Calculated properties

orthorhombic calcium metaniobate [Pnma]
functional: r2SCAN meta-GGA
volume: 12.4 Å3/atom
experimental value: CaNb2O6 (Pbcn): volume 12.41 Å³/atom (diffraction)